Computed values

Task: estimate the HSE06 result for Ca₃MgGe₂O₈ (#14).
Answer: calculated minimum direct band gap 5.48 eV

Task: estimate the HSE06 result for alpha-GeTe (R3m).
Answer: calculated minimum direct band gap 1.09 eV

Task: estimate the HSE06 result for Ga₅P₃Te₃ (#25).
Answer: calculated minimum direct band gap 0.49 eV, ρ 5.00 g cm⁻³ and formation energy with respect to competing phases 42 meV/atom

Q: What does HSE06 give for AgAlTeSe (#24)?
A: The calculated minimum direct band gap is 2.07 eV.

Task: estimate the r²SCAN result for CdPuO₄ (#65).
Answer: calculated minimum direct band gap 0.75 eV

When PbHfO3 (perovskite, Pbam) is measured, the band gap is 3.4 eV (optical measurement).
Task: estimate the HSE06 result for PbHfO3 (I4/m).
Answer: calculated minimum direct band gap 3.48 eV, bandgap calculated with spin–orbit coupling (SOC) 3.33 eV, ρ 8.30 g cm⁻³ and formation energy with respect to competing phases 87 meV/atom

Q: What does HSE06 give for HgAs2 (P-3m1)?
A: The calculated minimum direct band gap is 1.43 eV and the bandgap calculated with spin–orbit coupling (SOC) is 0.51 eV.

Q: What does HSE06 give for Mg2Cd3Se5 (Cmc21)?
A: The calculated minimum direct band gap is 2.41 eV and the bandgap calculated with spin–orbit coupling (SOC) is 2.28 eV.

Q: What does HSE06 give for cubic Cs3AlF6 (Fm-3m)?
A: The calculated minimum direct band gap is 8.77 eV.

Measurements on InSe (R3m) find a smallest direct gap of 1.35 eV (rhombohedral), a band gap of 1.25 eV (γ, single crystal, 298 K, PL peak energy, exfoliated multilayer flake about 20 nm thick, photoluminescence) and a density of 5.53 g/cm³ (rhombohedral).
Task: estimate the HSE06+D3 result for InSe (#160).
Answer: calculated minimum direct band gap 1.13 eV, bandgap calculated with spin–orbit coupling (SOC) 1.10 eV, ρ 5.72 g cm⁻³ and formation energy with respect to competing phases 7 meV/atom

When MgSb2O6 (P42/mnm) is measured, the optical gap is 4.3 eV (powder, optical) and the band gap is 4.05 eV (powder, UV-vis diffuse reflectance).
Q: What does HSE06 give for MgSb2O6 (P42/mnm)?
A: The calculated minimum direct band gap is 3.20 eV and the bandgap calculated with spin–orbit coupling (SOC) is 3.21 eV.

Task: estimate the r²SCAN+U result for Li₂GeVO₅ (#129).
Answer: calculated minimum direct band gap 2.15 eV

Task: estimate the HSE06 result for Cs8In2O7 (P21/c).
Answer: calculated minimum direct band gap 3.35 eV

Q: What does HSE06 give for MgIn₂Se₄ (#227)?
A: The calculated minimum direct band gap is 1.84 eV and the bandgap calculated with spin–orbit coupling (SOC) is 1.73 eV.

Task: estimate the HSE06 result for orthorhombic Y2TiO5 (Pnma).
Answer: calculated minimum direct band gap 5.33 eV and bandgap calculated with spin–orbit coupling (SOC) 5.20 eV

In experiments on SbSiTe3 (R-3), the band gap is 0.6 eV (powder, optical absorption edge).
Task: estimate the HSE06+D3 result for SbSiTe3 (R-3).
Answer: calculated minimum direct band gap 0.71 eV, bandgap calculated with spin–orbit coupling (SOC) 0.42 eV, ρ 5.94 g cm⁻³ and formation energy with respect to competing phases -22 meV/atom

Q: What does r²SCAN give for NaScGe2O6 (C2/c)?
A: The calculated minimum direct band gap is 4.54 eV.

Task: estimate the HSE06 result for La₅O₂NS₄ (#12).
Answer: calculated minimum direct band gap 2.78 eV, bandgap calculated with spin–orbit coupling (SOC) 2.29 eV, ρ 5.46 g cm⁻³ and formation energy with respect to competing phases 5 meV/atom

Q: What does HSE06 give for ordered Ga₀.₅Al₀.₅Cl₂ (#52)?
A: The calculated minimum direct band gap is 5.41 eV and the bandgap calculated with spin–orbit coupling (SOC) is 5.25 eV.

Experiment gives CsPbBr3 (Pnma) a density of 4.87 g/cm³ (orthorhombic, 300 K).
Q: What does HSE06+D3 give for CsPbBr₃ (#62)?
A: The calculated minimum direct band gap is 3.81 eV, the bandgap calculated with spin–orbit coupling (SOC) is 3.18 eV, the ρ is 5.32 g cm⁻³ and the formation energy with respect to competing phases is -8 meV/atom.

Task: estimate the HSE06 result for AgTaWO₆ (#146).
Answer: calculated minimum direct band gap 3.21 eV and bandgap calculated with spin–orbit coupling (SOC) 3.00 eV

Task: estimate the HSE06 result for Cu₂BeGeS₄ (#121).
Answer: calculated minimum direct band gap 1.65 eV and bandgap calculated with spin–orbit coupling (SOC) 1.54 eV

Task: estimate the r²SCAN+rVV10 result for Cd₃TeS₂ (#43).
Answer: calculated minimum direct band gap 1.18 eV

Q: What does HSE06 give for Cu2CdGeSe3S (Cm)?
A: The calculated minimum direct band gap is 1.02 eV.